DFT results

W3Ta8Mo (space group Immm), at 16 GPa by r²SCAN => average volume per atom 16 Å^3/atom
CsNaH2I4 (space group I422) by TPSSh => average volume per atom 39 Å^3/atom
YGa (space group Cmcm, orthorhombic) by r2SCAN+D3(BJ)-ATM => average volume per atom 24 Å^3/atom [measured: volume 23.79 Å³/atom (diffraction)]
Sc3InN4 (space group Pm-3m, cubic), at 1.5 GPa by PET-OMat-S (machine-learned potential) => average volume per atom 12 Å^3/atom
AgCuGa2 (space group Pmm2, orthorhombic) by r²SCAN => average volume per atom 15 Å^3/atom
Heusler alloy TiRu2Ge by r²SCAN => average volume per atom 14 Å^3/atom
HfCoPt2 (space group P4/mmm, tetragonal) by GGA-PBEsol (remark: doubtful: it relaxed to a cell whose proportions differ from the given one's by over 8%) => average volume per atom 15 Å^3/atom
PbVO2H (space group P4/mmm, tetragonal) by GGA-PBEsol (remark: not the ground state; doubtful) => average volume per atom 11 Å^3/atom
Li4SrSb2 (space group R-3m, rhombohedral) by PET-MAD-S 1.6 (machine-learned potential) => average volume per atom 23 Å^3/atom
In6AlAs6Sb (space group R3m, rhombohedral) by GAM => average volume per atom 31 Å^3/atom
TiV2Ru (space group F-43m) by GGA-PBEsol => average volume per atom 14 Å^3/atom
rock-salt cadmium oxide, (001) in-plane biaxial strain of +0.8% by r²SCAN => average volume per atom 13 Å^3/atom [measured: unstrained CdO (Fm-3m): volume 12.95 Å³/atom (diffraction)]
SiTe2 (silicon ditelluride) (space group Ibam, orthorhombic) by vdW-DF3-opt1 => average volume per atom 33 Å^3/atom
PbReF6 (space group R-3, rhombohedral) by r²SCAN (remark: doubtful: it relaxed to a cell whose proportions differ from the given one's by over 8%) => average volume per atom 17 Å^3/atom
CaIn2PbCl6 (space group R3) by vdW-DF => average volume per atom 34 Å^3/atom
NbWSSe3 (space group P3m1, trigonal), at 2 GPa by HSE06+D3(BJ) => average volume per atom 19 Å^3/atom
Cs2Rb2K3NaS4 (space group Fmm2, orthorhombic) by GGA-PBEsol => average volume per atom 33 Å^3/atom
CsKRbIrH6 (space group F-43m, cubic) by r2SCAN+SOC => average volume per atom 17 Å^3/atom
Ta2ZrTiN4 (space group Cmmm, orthorhombic) by PET-MAD-S 1.6 (machine-learned potential) => average volume per atom 11 Å^3/atom
VWP2 (space group P-3m1, trigonal) by r2SCAN+SOC => average volume per atom 14 Å^3/atom
Cu2ZnAsS4 (space group I-42m) by GGA-PBEsol => average volume per atom 19 Å^3/atom
CdHg3Te4 (space group I-42m, tetragonal) by DFT-LDA => average volume per atom 33 Å^3/atom
MgZn2Se3 (space group P3m1, trigonal) by GGA-PBEsol => average volume per atom 24 Å^3/atom
CdB2SiO6 (space group R-3, rhombohedral) by HSE => average volume per atom 9 Å^3/atom
HfZrCo2Zn (space group Imm2), +1.5% uniaxial strain along [010] by GGA-PBEsol => average volume per atom 15 Å^3/atom
Ga5AlP4As2 (space group P3m1, trigonal) by HSE12+SOC => average volume per atom 21 Å^3/atom
BaAgZnGa2 (space group I-4m2, tetragonal) by DFT-LDA => average volume per atom 21 Å^3/atom
WGe (space group P2_13, cubic) by DFT-LDA => average volume per atom 15 Å^3/atom
Ba2Lu2O5 (space group P4/mmm, tetragonal), at 4 GPa by GGA-PBEsol => average volume per atom 16 Å^3/atom
SnCd3SSe3 (space group R3m, rhombohedral), at 1.5 GPa by rev-vdW-DF2 => average volume per atom 23 Å^3/atom
CaNiC2 (space group Amm2, orthorhombic) by r²SCAN => average volume per atom 12 Å^3/atom
NiSi2 (space group P4/mmm) by HSE => average volume per atom 13 Å^3/atom [measured: NiSi2 (Fm-3m): volume 13.17 Å³/atom (diffraction)]